DFT results

formula	space group	case	experiment	theory	result
MoTeO6	#31	-0.5% equibiaxial strain in (010)	-	rev-vdW-DF2	energy relative to the unstrained structure 0.521 meV/atom; mean in-plane stress σ_∥ (positive = tensile) -1.248 GPa
AlInN2	#156	+1% strain applied along the [0001] axis	-	DFT (PBEsol)	atomic volume 13 Å3/atom
CuAu-ordered Ga2AsSb	#115	-	-	SCAN	enthalpy of formation -0.2 eV per atom
ScAlO3	Pm-3m	-	-	DFT (r2SCAN)	reciprocal of the direction-averaged inverse hole effective mass 0.658 m_0; structural energy difference relative to the R-3c form 330.3 meV/atom
GeS	#160	-2% strain applied along the [0001] axis	unstrained GeS (Pnma): volume = 20.54 Å³/atom (diffraction)	DFT (PBEsol)	atomic volume 19 Å3/atom
CdO	#225	-	bulk modulus = 148 GPa (monteponite, isothermal)	SevenNet-l3i5 (machine-learned potential)	K_0 127 GPa
Y5Al3O12	P-1	on the lattice of Al3In5O12	-	DFT (PBE)	average nearest-neighbor distance ⟨d_NN⟩ 1.964 Å; average distance from the Y site to its first coordination shell 2.295 Å
Ni2O2Se	I41md	at 4.5 GPa	-	DFT-LDA	calculated band-gap energy 0.0 eV